Computed values

Calculations on rock-salt ZrC (#225) with MS2 yield a bulk modulus of 233 GPa. When it is measured, the bulk modulus is 226 GPa (initial value from lattice parameter compression, shock-based marker pressure scale, high-pressure X-ray diffraction).
Calculations on hcp Er with vdW-DF3-opt2 yield a bulk modulus of 46 GPa. Measurements on Er (P63/mmc) find a bulk modulus of 41.07 GPa (hexagonal close-packed).
Calculations on CeVO4 (I41/amd) with HSE06, Reuss's bound, as under hydrostatic pressure yield a bulk modulus of 112 GPa. In experiments on it, the bulk modulus is 112 GPa (powder, high-pressure XRD).
With revTPSS, we obtain for KI (Fm-3m) a bulk modulus of 10 GPa. In experiments on it, the bulk modulus is 11.51 GPa (NaCl structure, ultrasonic).
Calculations on filled skutterudite PrRu4P12 with SCAN yield a bulk modulus of 178 GPa. Measurements on PrRu4P12 (Im-3) find a bulk modulus of 207 GPa (filled skutterudite).
With r²SCANh, we obtain for Eu3Fe5O12 (Ia-3d) a bulk modulus of 162 GPa. As measured, it has a bulk modulus of 155 GPa (garnet, single crystal, 298 K, from single-crystal stiffnesses).
With vdW-DF-cx, we obtain for cubic Ti4Ni2O (#227) a bulk modulus of 184 GPa.
With r2SCAN, we obtain for tetragonal ZrSiS (#129) a bulk modulus of 133 GPa. Experiment gives it a bulk modulus of 141 GPa (tetragonal PbFCl-type, high-pressure synchrotron XRD).
Calculations on cubic BaF2 with PBEsol, Reuss's bound at 300 K, on the crystal relaxed again in that yield a bulk modulus of 57 GPa. Experimentally, BaF2 (Fm-3m) has a bulk modulus of 58.4 GPa.
Calculations on ZnSe with PBEsol, Reuss's bound at 300 K, on the crystal relaxed again in that yield a bulk modulus of 63 GPa. Measurements on it find a bulk modulus of 61.8 GPa.
Calculations on cubic ThO2 (#225) with PET-MAD, Reuss's bound at 300 K, on a structure that the potential relaxed and DFT didn't yield a bulk modulus of 163 GPa. In experiments on ThO2 (Fm-3m), the bulk modulus is 195.3 GPa.
With BEEF-vdW, we obtain for monoclinic Mg7Si4O14(OH)2 (#5) a bulk modulus of 128 GPa. As measured, Mg1.75SiH0.5O4 (alloy, wadsleyite, Imma) has a bulk modulus of 153 GPa (single crystal, hydrous; K0' fixed at 4, single-crystal X-ray diffraction).